Task: estimate the DFT (r2SCAN) result for geikielite (MgTiO3).
Answer: volume 10.2 Å³/atom
Experiment gives it a volume of 10.25 Å³/atom (diffraction).

Q: What does DFT (r2SCAN) give for Ti3N2 (R-3c)?
A: The volume is 11.1 Å³/atom.

Task: estimate the DFT (r2SCAN) result for Fe4CoAl (P3m1).
Answer: volume 11.8 Å³/atom

Q: What does DFT (r2SCAN) give for Ca3MgSi2O8 (P21/c)?
A: The volume is 11.7 Å³/atom.
Measurements on it find a volume of 11.68 Å³/atom (diffraction).

Task: estimate the DFT (r2SCAN) result for Gd3GaO6 (Cmc21).
Answer: volume 13.9 Å³/atom
Measurements on it find a volume of 13.90 Å³/atom (293 K, diffraction).

Task: estimate the DFT (r2SCAN) result for V9O22 (P21/m).
Answer: volume 12.2 Å³/atom

Q: What does DFT (r2SCAN) give for InAsSe (Pnma)?
A: The volume is 28.3 Å³/atom.

Q: What does DFT (r2SCAN) give for MnCoGa (I4mm)?
A: The volume is 12.8 Å³/atom.